Computed values

LDA gives Fe3Co2Pt in P-3m1 a net spin moment of 1.86 μB/atom.
PBEsol predicts that HfNbCrN3 in P3m1 (+2% uniaxial strain along [0001], other dimensions held) has a net spin moment of 0.38 μB/atom.
LAK gives L12 Ni3Fe (under biaxial strain of +2% in the (001) plane) a net spin moment of 1.41 μB/atom. Measurements on unstrained Ni3Fe (Cu3Au type, Pm-3m) find a saturation moment per atom of 1.2 μB (0 K, ordered state).
r2SCAN gives KLiMn3O7 in Fmmm a net spin moment of 0.75 μB/atom.
PBE gives Ni3Al in Pm-3m (on the lattice of Ni3Sb) a net spin moment of 0.19 μB/atom. Measurements on unstrained Ni3Al (L12, Pm-3m) find a saturation moment per atom of 0.0575 μB.
revPBE gives GaCoO3 in Pm-3m (on the lattice of InCoO3) (remark: doubtful) a net spin moment of 0.34 μB/atom.
r2SCAN predicts that CsKV2F8 in P4/nmm has a net spin moment of 0.00 μB/atom.
LDA gives Ni in Fm-3m a net spin moment of 0.62 μB/atom. When it is measured, the saturation moment per atom is 0.616 μB (near 0 K).
BLYP gives Hf7V in P-6m2 (keeping the Ti7V lattice) a net spin moment of 0.13 μB/atom.
PBE predicts that HfTi4MnNi6 in P-3m1 has a net spin moment of 0.01 μB/atom.
r²SCAN+rVV10 gives RuIr2Co2 in I4/mmm a net spin moment of 0.81 μB/atom.
SCAN gives NaFeO2 in C2/m a net spin moment of 0.00 μB/atom. As measured, NaFeO2 (R-3m) has a saturation moment per atom of 1.25 μB (in a saturating field, pulsed-field magnetization to 25 T).
PBE predicts that ZrV2N3 in C2/m (remark: doubtful: the run may have ended in a false, metastable or unconverged electronic or spin state) has a net spin moment of 0.00 μB/atom.
PBE predicts that NaLi2CuMoSe4 in P-42m (remark: not the ground state) has a net spin moment of 0.22 μB/atom.
PBE predicts that MgMnSe2 in Cm (keeping the MgMnS2 lattice) has a net spin moment of 1.21 μB/atom.
r2SCAN predicts that RbNiVF6 in Imma has a net spin moment of 0.00 μB/atom.